{"compound": "rhombohedral ordered GaP0.6Sb0.4", "space_group": "R3m", "method": "PET-MAD-S 1.6+D3(BJ) (machine-learned potential)", "remark": "without LO-TO splitting", "highest zone-center phonon frequency [cm⁻¹]": 383}
{"compound": "trigonal NbZr2O6", "space_group": "P-3m1", "method": "MACE-MPA-0 (machine-learned potential)", "remark": "without LO-TO splitting", "highest zone-center phonon frequency [cm⁻¹]": 549}
{"compound": "tetragonal CoAgZn2", "space_group": "P4/mmm", "method": "GGA-PBE", "remark": "without LO-TO splitting", "highest zone-center phonon frequency [cm⁻¹]": 227}
{"compound": "3C-carborundum", "space_group": "F-43m", "system": "-1.5% strain applied along the [110] axis", "method": "SevenNet-l3i5 (machine-learned potential)", "remark": "without LO-TO splitting", "highest zone-center phonon frequency [cm⁻¹]": 706, "lab value": "unstrained SiC (3C (zinc blende), F-43m): highest zone-centre phonon 797.5 cm⁻¹ (292 K, FTIR reflectance)"}
{"compound": "ZrMoPd6", "space_group": "Pmm2", "method": "SevenNet-l3i5 (machine-learned potential)", "remark": "without LO-TO splitting", "highest zone-center phonon frequency [cm⁻¹]": 195}
{"compound": "rhombohedral ordered AlP0.5Sb0.5", "space_group": "R3m", "system": "at 2 GPa", "method": "RPBE", "remark": "without LO-TO splitting", "highest zone-center phonon frequency [cm⁻¹]": 413}
{"compound": "tetragonal barium metatitanate", "space_group": "P4mm", "system": "(100) biaxial strain, ε = -1.5%", "method": "LDA", "remark": "without LO-TO splitting", "highest zone-center phonon frequency [cm⁻¹]": 515, "lab value": "unstrained BaTiO3 (P4mm): highest zone-centre phonon 519 cm⁻¹ (polycrystal, Raman)"}
{"compound": "rhombohedral ordered Sc0.5In0.5N", "space_group": "R-3m", "system": "(10-10) biaxial strain, ε = +2%", "method": "GGA-PBE", "remark": "without LO-TO splitting", "highest zone-center phonon frequency [cm⁻¹]": 546}
{"compound": "BiSbSe3", "system": "isolated sheet, biaxial in-plane strain ε = +1.5%", "method": "GGA-PBEsol", "remark": "without LO-TO splitting", "highest zone-center phonon frequency [cm⁻¹]": 193}
{"compound": "Na3As-type trirubidium arsenide", "system": "+2% (0001) biaxial strain, out-of-plane dimension fixed", "method": "MACE-MPA-0 (machine-learned potential)", "remark": "without LO-TO splitting", "highest zone-center phonon frequency [cm⁻¹]": 89}
{"compound": "rhombohedral Ni3Ru", "space_group": "R-3m", "method": "PET-OMat-S (machine-learned potential)", "remark": "without LO-TO splitting", "highest zone-center phonon frequency [cm⁻¹]": 282}
{"compound": "V2MoRu", "space_group": "Fm-3m", "system": "at 1.5 GPa", "method": "GGA-PBEsol", "remark": "without LO-TO splitting", "highest zone-center phonon frequency [cm⁻¹]": 253}